{"compound": "diantimony triselenide", "space_group": "Pnma, #62", "method": "HSEsol", "calculated band gap E_g [eV]": 1.19, "experiment": "band gap 1.15 eV"}
{"compound": "monoclinic dilithium sulfate(001) surface", "system": "7.9 Å film", "method": "HSE06@PBE", "electron affinity χ [eV]": 0.85}
{"compound": "orthorhombic platinum monosilicide", "system": "neutral silicon-on-platinum antisite, 32-atom cell", "method": "DFT-PBEsol", "mean outward relaxation of the nearest neighbours around the defect [Å]": 0.015, "maximum displacement of a host atom from its unrelaxed position [Å]": 0.204}
{"compound": "tetragonal zirconium(IV) oxide(100) surface", "system": "5.4 Å film", "method": "vdW-DF-cx", "remark": "doubtful: it includes the strain energy of another functional's geometry", "surface formation energy [J/m²]": 1.95, "experiment": "ZrO2 (tetragonal, P42/nmc): mean surface energy 0.9 J/m² (nanostructure, surface enthalpy, nanocrystalline samples, area from XRD crystallite size, oxide melt solution calorimetry)"}
{"compound": "Ga2PtFe(110) surface", "space_group": "P4/mmm, #123", "system": "6.3 Å film", "method": "PW91", "remark": "doubtful", "average DOS within approximately ±0.2 eV of the Fermi level [states/eV per atom]": 1.015}
{"compound": "NbTiO4", "space_group": "I-4m2, #119", "method": "DFT-PBEsol", "total magnetic moment per atom [μ_B/atom]": 0.10}
{"compound": "hafnium(IV) silicate", "space_group": "Cmmm, #65", "system": "phosphorus replacing oxygen (next to 1 Si), 6.25% P", "method": "HSE06+D3(BJ)-ATM", "calculated electronic gap between occupied and empty levels [eV]": 1.748, "total spin moment per cell [μ_B]": 1, "largest on-site spin moment [μ_B]": 0.286}
{"compound": "AgGaSeS", "space_group": "I212121", "method": "rSCAN", "remark": "doubtful: it includes the strain energy of another functional's geometry", "E_form [eV per atom]": -0.58}
{"compound": "Sn2Pb3GeP6", "space_group": "P31m, #157", "method": "PBE+D3(BJ)", "remark": "doubtful", "harmonic mean of the directional hole effective masses [m0]": 0.451}
{"compound": "Al2CuRu", "space_group": "P4/mmm, #123", "system": "silicon replacing aluminum, 1 in 16", "method": "DFT-PBEsol", "substitution energy E_sub [eV]": 0.40}
{"compound": "bcc molybdenum", "method": "DFT-PBEsol", "average DOS within approximately ±0.4 eV of the Fermi level [states/eV per atom]": 0.655}
{"compound": "WAs(10-10) surface", "space_group": "P63mc, #186", "system": "5.2 Å film", "method": "DFT-PBE", "average DOS within approximately ±0.4 eV of the Fermi level [states/eV per atom]": 0.683}
{"compound": "TaBiTe4", "space_group": "Pmn21, #31", "method": "DFT-PBEsol", "E_form [eV per atom]": -0.17}
{"compound": "GaInNAs(11-20) surface", "space_group": "P3m1, #156", "system": "5.6 Å film", "method": "revPBE+D3(BJ)", "VBM depth below vacuum [eV]": 4.69}
{"compound": "Pb3SeTe2(10-10) surface", "space_group": "P-3m1, #164", "system": "11.6 Å film", "method": "PET-OMat-S (machine-learned potential)", "surface formation energy [J/m²]": 0.32}
{"compound": "Ge5Si3", "space_group": "P3m1", "system": "Ga substituting for Si (site 1 of 3), 16.7% Ga", "method": "DFT (LDA)", "calculated electronic gap between occupied and empty levels [eV]": 0.000}
{"compound": "Si2N2O", "space_group": "Cmc21", "system": "(110) surface, 4.7 Å film", "method": "HSE06@PBE", "electron affinity χ [eV]": 2.83}
{"compound": "Zr3Se2S4", "system": "two-dimensional (2D) nanosheet", "method": "MS2", "remark": "doubtful", "conduction-band effective mass [m0]": 0.50}
{"compound": "B-diniobium pentoxide", "space_group": "C2/c, #15", "method": "DFT-PBEsol", "a [Å]": 12.79, "unit-cell parameter b [Å]": 4.887, "unit cell dimension c [Å]": 5.552, "ρ_calc [g/cm3]": 5.254, "mean NN distance [Å]": 1.860, "angle between the a and c axes of the conventional cell [deg]": 104.4, "experiment": "a = 12.73 Å (crystal structure determination, on the paper's own axes), density 5.29 g/cm³ (B, X-ray)"}
{"compound": "VNbN2(11-20) surface", "space_group": "P3m1, #156", "system": "6.1 Å film", "method": "DFT-PBEsol", "mean NN distance [Å]": 1.884, "slab thickness between the outermost nuclei [Å]": 4.859, "shortest interatomic distance d_min [Å]": 1.782}
{"compound": "Ir2Co(0001) surface", "space_group": "P-3m1, #164", "system": "12.7 Å film", "method": "DFT-PBEsol", "mean NN distance [Å]": 2.540, "slab thickness between the outermost nuclei [Å]": 10.37, "shortest interatomic distance d_min [Å]": 2.527}
{"compound": "elemental rhodium(311) surface", "space_group": "Fm-3m, #225", "system": "11.4 Å film", "method": "DFT-PBE", "average DOS within approximately ±0.2 eV of the Fermi level [states/eV per atom]": 1.562}
{"compound": "CoFe2Mn", "space_group": "P4mm, #99", "method": "PET-OMat-S (machine-learned potential)", "volume [Å³/atom]": 11.4}
{"compound": "SnGeS2Se2", "space_group": "Pm, #6", "method": "rev-vdW-DF2", "remark": "doubtful: the gap is so narrow that the bands may be inverted", "conduction-band effective mass [m0]": 0.41}